Calculations on Pd7Mo [P-6m2, #187] with SevenNet-l3i5 (machine-learned potential) yield a formation energy from the elements of -0.04 eV per atom. Calculations on Mo2CrRuN4 [P3m1] (P3m1 order with 9% unlike pairs) with HSE12s (remark: doubtful: it includes the strain energy of another functional's geometry) yield an E − E(P-3m1 order, 18% unlike pairs) of 229.9 meV/atom. With DFT (r2SCAN), we obtain for ordered CsPbI0.75Cl2.25 [Pm, #6] a hole eff. mass (directional harmonic avg.) of 1.768 m₀. Calculations on ordered PbAl0.5Ga0.5SnH [P3m1, #156] with DFT (r2SCAN) yield a mass per unit volume of 7.241 g/cm^3, a mean distance to the closest neighbouring atom of 2.167 Å, a lattice constant a of 4.450 Å, a c lattice constant of 20.07 Å and an average nearest-neighbor distance at the 3-coordinate Pb site of 2.607 Å. Calculations on Ge3SSe3Te2 [P3m1, #156] (-3.6% biaxial (0001) strain at constant perpendicular cell length) with r2SCAN+rVV10 yield an electronic density of states near the Fermi level (within about 0.2 eV) of 0.452 states/eV per atom. With HSE06+BSE, we obtain for γ-silicon nitride [Fd-3m, #227] (under uniaxial strain of +0.8% in the [110] direction) a real part of the complex refractive index at 589 nm with excitonic effects of 2.268. When unstrained Si3N4 (amorphous) is measured, the refractive index is 2.05. Calculations on Co2W [Fd-3m, #227] (AFM stacking of FM (001) layers) with DFT (PBEsol) yield an atomic volume of 11.6 Å³ per atom. With PBE0, we obtain for Sc2S2Se [Immm] a calculated minimum direct energy gap of 3.301 eV. With DFT (LDA), we obtain for In4Bi3Ni5 [P3m1, #156] an electronic density of states near the Fermi level (within about 0.4 eV) of 0.685 states/eV per atom. Calculations on SnHfS4 [P2/m, #10] with RPA@r2SCAN yield a formation energy from the elements of -1.17 eV per atom. With MS2, we obtain for ZnTe [R3m] an effective mass of electrons of 0.11 m₀. When ZnTe (F-43m) is measured, the electron mass is 0.13 m_e. Calculations on CdHg4SeTe4 [Imm2] (-3% biaxial strain in the (001) plane, other dimensions held) with Stillinger-Weber (force field) yield an E(ε) − E(0) of 18.20 meV/atom and an avg. in-plane stress (+ = tension) of -3.125 GPa.